Simulation summary

Within DFT-LDA, PtK2 [Fm-3m] is found to have a volume of 31.8 Å³/atom.

Rb2NaInF6 [Fm-3m] was studied in DFT-LDA, where its volume equals 15.2 Å³/atom.

Within DFT (PBE), NiAl2 [P-3m1] is found to have a volume of 13.8 Å³/atom.

K2BrCl [P4/mmm] was studied in PET-OMAD-S (machine-learned potential), where its volume equals 32.9 Å³/atom.

InBAs$_{2}$ [P-4m2, tetragonal] was studied in DFT (PBEsol), where its volume equals 20.1 Å³/atom.

ZB GaAs (at 3 GPa) was studied in DFT (PBE), where its volume equals 22.7 Å³/atom. Experimentally, GaAs (F-43m) at ambient pressure has a volume of 22.59 Å³/atom (diffraction).

Within DFT (PBE), alpha-Zr [P63/mmc] (at 3 GPa) is found to have a volume of 22.6 Å³/atom. In experiments on Zr (P63/mmc) at ambient pressure, the volume is 23.28 Å³/atom (diffraction).

B2 LuAu was studied in DFT (PBE), where its volume equals 22.0 Å³/atom. In the lab, it shows a volume of 21.35 Å³/atom (diffraction).

Within DFT-LDA, Ba3PbSe4 [Pm-3m] is found to have a volume of 32.7 Å³/atom.

Within SevenNet-l3i5+D3(BJ) (machine-learned potential), ZnSiN$_{2}$ [R3m, rhombohedral] (-1.5% biaxial strain in the (0001) plane) is found to have a volume of 10.2 Å³/atom.

Within PET-OMat-S (machine-learned potential), Ta$_{3}$TiC$_{2}$ [P3m1, trigonal] is found to have a volume of 13.8 Å³/atom.

w-BN [P63mc] (-3.6% biaxial strain in the (10-10) plane) was studied in PET-OMat-S (machine-learned potential), where its volume equals 5.6 Å³/atom. Experimentally, unstrained BN (F-43m) has a volume of 5.91 Å³/atom (diffraction).